{"formula": "C4N4PdZn", "sg": "P42/mcm", "case": "P = 3 GPa", "xc": "r²SCAN0", "calculated E_g (direct) [eV]": 6.428}
{"formula": "Al3As5BIn", "sg": "Cm", "xc": "HSE06", "calculated E_g (direct) [eV]": 1.543, "harmonic average of the effective mass of holes over crystal directions [m0]": 0.230}
{"formula": "CsCuSe", "sg": "Cmcm", "xc": "PBEsol0", "calculated E_g (direct) [eV]": 3.313}
{"formula": "AgBa2Fe2N3", "sg": "Cc", "xc": "HSE06", "calculated E_g (direct) [eV]": 1.800, "maximum atom-resolved spin moment [μB]": 3.237}
{"formula": "MoO5Sr2", "sg": "I4mm", "case": "at the lattice parameters of Ba2MoO5", "xc": "DD-r²SCANH", "calculated E_g (direct) [eV]": 6.449}
{"formula": "Al4Ga2N3P3", "sg": "Cm", "case": "(100)-plane biaxial strain: +2%, cell clamped out of plane", "xc": "mTASK", "calculated E_g (direct) [eV]": 1.391}
{"formula": "Hf2SnSSe5", "sg": "P3m1", "case": "+1% biaxial strain in the (0001) plane", "xc": "HSE06+D3", "calculated E_g (direct) [eV]": 1.871, "harmonic average of the effective mass of holes over crystal directions [m0]": 0.297, "strain energy E_s [meV atom⁻¹]": 2.622, "average in-plane stress (σ_xx + σ_yy)/2 (tensile > 0) [GPa]": 1.401}
{"formula": "Li2O", "sg": "P42/mnm", "xc": "DD-PBE0", "calculated E_g (direct) [eV]": 6.601}
{"formula": "Ge4Se3Te", "sg": "Pm", "case": "uniaxial strain ε = +1.6% along [010]", "xc": "evGW@r²SCAN", "calculated E_g (direct) [eV]": 1.141}
{"formula": "C9Si2Sn", "sg": "P-4m2", "case": "uniaxial strain ε = +2.4% along [110]", "xc": "HSE06", "remark": "doubtful", "calculated E_g (direct) [eV]": 0.882}
{"formula": "AgAu3Hg4S4", "sg": "P-1", "case": "-1.5% biaxial strain in the (100) plane", "xc": "HSE06", "calculated E_g (direct) [eV]": 2.019, "strain energy E_s [meV atom⁻¹]": 2.230, "average in-plane stress (σ_xx + σ_yy)/2 (tensile > 0) [GPa]": -0.704}
{"formula": "BrCl5Cs2Ge", "sg": "I4mm", "case": "uniaxial strain ε = +3% along [001]", "xc": "HSE06", "calculated E_g (direct) [eV]": 3.339, "harmonic average of the effective mass of holes over crystal directions [m0]": 1.821, "strain energy E_s [meV atom⁻¹]": 0.747, "uniaxial stress (+ tensile, − compressive) [GPa]": 0.284}
{"formula": "BiMn2Na3O6", "sg": "C2/m", "case": "P = 10 GPa", "xc": "HSE06", "calculated E_g (direct) [eV]": 2.429, "maximum atom-resolved spin moment [μB]": 3.708}
{"formula": "C28H18N2O2", "sg": "P21/c", "case": "P = 4.5 GPa", "xc": "MN15", "calculated E_g (direct) [eV]": 2.142, "experimental value": "C28H18N2O2 (P21/c): optical gap = 1.7 eV (film, UV-vis absorption edge)"}
{"formula": "CdF3Na", "sg": "R3c", "case": "uniaxial strain ∥ [11-20]: +2%, transverse dimensions constant", "xc": "DD-PBE0", "calculated E_g (direct) [eV]": 8.294, "median optical transition energy [eV]": 17.96}
{"formula": "Li2Bi2O2SSe", "sg": "P4mm", "xc": "TASK", "calculated E_g (direct) [eV]": 2.707}